Calculated properties

crystal; space group; system; method; volume [Å³ per atom]; measured
HfSnO4; Cmmm; -; DFT-PBEsol; 12.5; -
SnZrBa2O6; P4/mmm; -; MACE-MPA-0 (machine-learned potential); 15.0; -
Sb4S3Te3; C2/m; under biaxial strain of +1% in the (001) plane; PBE+D3(BJ); 28.6; -
ZrTiO4; I-4m2; -; WC; 12.8; -
HfGe2SiO8; Cmmm; uniaxially strained by +1.2% along [010]; MACE-MPA-0+D3(BJ) (machine-learned potential); 9.9; -
B2 AgMg; -; -; optB88-vdW; 18.2; volume = 18.16 Å³/atom (diffraction)
NbVO4; I-4m2; ISPIN = 1; MS2; 11.0; -
AlGaIn2O6; R3; -; MACE-MPA-0 (machine-learned potential); 11.0; -